First-principles data

AgCs2Cl7 [I4/mmm, no. 139], uniaxial strain ∥ [001]: +1.6% | BEEF-vdW | mean atomic volume: 34.7 Å³/atom
V4CoTiHf2Ge4 [Amm2, no. 38], under 10 GPa | hybrid DFT (HSE06) | mean atomic volume: 14.6 Å³/atom
ScLa2 [Cmcm, no. 63] | HISS (remark: doubtful: it relaxed to a cell whose proportions differ from the given one's by over 8%) | mean atomic volume: 35.2 Å³/atom
CdBeGe2As4 [I-4, no. 82] | DFT-PBEsol | mean atomic volume: 22.2 Å³/atom
FeNiSi8 [Cmmm] | DFT (r2SCAN) | mean atomic volume: 14.1 Å³/atom
FeB2 [Pnma], at 20 GPa | PET-OMAD-S (machine-learned potential) | mean atomic volume: 6.6 Å³/atom [experimental value: FeB2 (P6/mmm) at ambient pressure: volume 8.12 Å³/atom (diffraction)]
YAl2Si2 [C2/m] | DFT-PBEsol | mean atomic volume: 17.7 Å³/atom [experimental value: YAl2Si2 (P-3m1): volume 20.06 Å³/atom (diffraction)]
wurtzite-kesterite CZSiS, uniaxial strain ∥ [100]: -1% | PET-OMat-S (machine-learned potential) | mean atomic volume: 18.3 Å³/atom [experimental value: unstrained Cu2ZnSiS4 (Pmn21): volume 18.26 Å³/atom (296 K, diffraction)]
Sr2Au2PAs [P-6m2] | HSE12+SOC | mean atomic volume: 23.8 Å³/atom
Y2S2Te [P-3m1] | DFT-PBEsol | mean atomic volume: 25.6 Å³/atom
Ag3Pt [Pm-3m, no. 221], under 4 GPa | DFT-PBEsol | mean atomic volume: 15.7 Å³/atom
Ti6N [P-31m], +1.5% biaxial strain in the (0001) plane | DFT (r2SCAN) | mean atomic volume: 15.7 Å³/atom
ZrSn2S5Se [P3m1] | vdW-DF3-opt2 | mean atomic volume: 23.2 Å³/atom
CuLa3Ge3 [Imm2, no. 44] | DFT-PBEsol | mean atomic volume: 24.0 Å³/atom
LiYAuTl [F-43m] | MACE-MPA-0 (machine-learned potential) | mean atomic volume: 20.8 Å³/atom
ordered WSi0.75Ge1.25 [Imm2, no. 44], under 15 GPa | HISS+SOC | mean atomic volume: 13.3 Å³/atom
In3Ga2AsSb4 [R3m] | HISS+SOC | mean atomic volume: 30.6 Å³/atom
Sn4CoMnCr6 [I4mm, no. 107] | DFT-PBEsol (remark: doubtful) | mean atomic volume: 13.9 Å³/atom
InZn2AgO4 [I-42m, no. 121], uniaxial strain ∥ [110]: -2% | r2SCANh | mean atomic volume: 13.6 Å³/atom
ordered RbMgP0.5As0.5 [P4mm, no. 99] | LAK | mean atomic volume: 27.7 Å³/atom
ordered Mg0.75Zn0.25O [Cmmm, no. 65] | MS-B86bl | mean atomic volume: 9.7 Å³/atom
ZnCu2Ti [F-43m, no. 216] | SevenNet-0 (machine-learned potential) | mean atomic volume: 13.6 Å³/atom
AuPt6Sb [Fm-3m, no. 225] | DFT (LDA) | mean atomic volume: 15.7 Å³/atom
BiTeS [C2/m, no. 12] | PET-OMAD-S (machine-learned potential) | mean atomic volume: 29.9 Å³/atom